First-principles data

Calculations on Na2AuAgZn2 (space group No. 187) with DFT-PBEsol (remark: doubtful: it includes the strain energy of another functional's geometry) yield a heat of formation of -0.04 eV atom⁻¹.

Calculations on Rb4GeS4 (space group No. 215) (-1.5% (001) biaxial strain) with SevenNet-0 (machine-learned potential) yield an average volume per atom of 34.1 Å3/atom.

With HSE06@PBE, we obtain for 2H-WSSe (-1% (0001) biaxial strain) a calculated Eg (direct) of 2.398 eV. Measurements on WSSe (alloy, P63/mmc) find an optical gap of 1.77 eV (1 layer, micro-photoluminescence peak).

Calculations on rutile nickel fluoride (ε_[110] = +1.6%, uniaxial) with PBEsol+U yield a magnetization M of 0.00 μB per atom.